First-principles data

- rhodium indium gallium telluride Rh$_3$In$_5$GaTe (space group Fmm2): r2SCAN bulk modulus 104 GPa
- SrLaCoCuGe2N2 (space group Pmm2): PBEsol bulk modulus 119 GPa
- hafnium titanium carbide HfTiC$_2$ (space group R-3m): PBEsol formation energy -0.9 eV/atom
- BiScS2 (space group C2/c): HSE06 with spin-orbit coupling narrowing of HSE06's band gap by spin-orbit coupling 0.00 eV
- yttrium chromium boride YCrB$_4$ (space group Pbam): HSE06 calculated band gap 0.0 eV; vs experimental value: band gap 0.2 eV (orthorhombic YCrB4 type, 300 K, X-ray absorption and emission spectroscopy)
- lithium cadmium indium sulfide LiCdInS$_3$ (space group Cm): HSE06+D3 calculated band gap 2.1 eV
- yttrium manganese oxide Y$_2$Mn$_2$O$_7$ (space group Fd-3m), ion: Cu, by: interstitial, directions: 1: a search for hops corrected in HSE06 (with a learned potential, which alone relaxed some or all structures) migration barrier for interstitial Cu along the easiest path, by HSE06 2.00 eV
- tantalum indium carbide Ta$_6$In$_3$C$_4$ (space group P-6m2): r2SCAN shear modulus 117 GPa, Young's modulus 293 GPa
- lithium copper oxide LiCuO$_2$ (space group P2$_1$/m): r2SCAN+U+rVV10 volume 9 Å³/atom
- calcium ferrite-type CaAl2O4 (space group Pnma): r2SCAN bulk modulus 205 GPa
- Mg8Hg23RhSe32 (space group P-42m): r2SCAN+rVV10 volume 28 Å³/atom
- copper tungsten oxide Cu$_2$WO$_4$ (space group Cmc2$_1$): r2SCAN+U calculated least direct gap 1.08 eV; vs experimental value: Cu2WO4 (P1): band gap 1.97 eV (powder, diffuse reflectance)